crystal & symmetry & case & theory & remark & result & observed \\
\hline
MnFe$_2$Co$_8$Ni & Cmm2, #35 & (001) in-plane biaxial strain of -1.2% & MEAM (force field) & - & volume 11.2 Å³/atom & - \\
TiSiO$_4$ (titanium orthosilicate) & P-3m1, #164 & - & DFT (PBEsol) & - & electron effective mass 1.22 m_e & - \\
NaLiTaNbO6 & R3 & +1% biaxial strain in the (10-10) plane & DFT (PBE) & - & volume 11.9 Å³/atom & - \\
SnCd$_3$S$_4$ & P4/mmm, #123 & - & DFT-LDA & doubtful & density of states within about 0.2 eV of the Fermi level 0.129 states/eV per atom & - \\
4H-silicon carbide & - & - & r2SCAN meta-GGA & without LO-TO splitting & highest zone-center phonon 928 cm-1 & SiC (3-layer polytype, F-43m): highest zone-centre phonon = 795 cm⁻¹ (Raman) \\
Sr$_2$TiSnO$_6$ & I4/m, #87 & +1% uniaxial deformation along [110] & rigid-ion Morse (force field) & doubtful & volume 12.8 Å³/atom & - \\
CoNi$_2$Si$_6$ & P-3m1, #164 & (0001) in-plane biaxial strain of -1.5% & DFT (PBE) & - & density of states within about 0.2 eV of the Fermi level 0.178 states/eV per atom; energy relative to the unstrained cell 5.659 meV/atom; mean in-plane stress, positive in tension -5.076 GPa & - \\
ZnPbPAs & I2$_1$2$_1$2$_1$, #24 & - & PET-OMAD-S (machine-learned potential) & - & volume 24.8 Å³/atom & - \\
AgCrSSe & R3m & +1.5% uniaxial strain along [0001] & PBEsol+U & - & largest spin moment on one atom 3.049 μB & - \\
Co$_2$HfPt$_2$ & I4/mmm, #139 & - & DFT (PBEsol) & - & density of states within about 0.2 eV of the Fermi level 0.863 states/eV per atom; spin polarisation near the Fermi level -49.52 %; largest spin moment on one atom 1.611 μB & - \\
Cd$_2$SSe & P-4m2, #115 & - & DFT (PBEsol) & without LO-TO splitting & highest zone-center phonon 251 cm-1 & - \\
tetragonal La2CoO4 & I4/mmm & spins ferromagnetic & DFT (PBEsol) & - & computed band gap 0.00 eV & - \\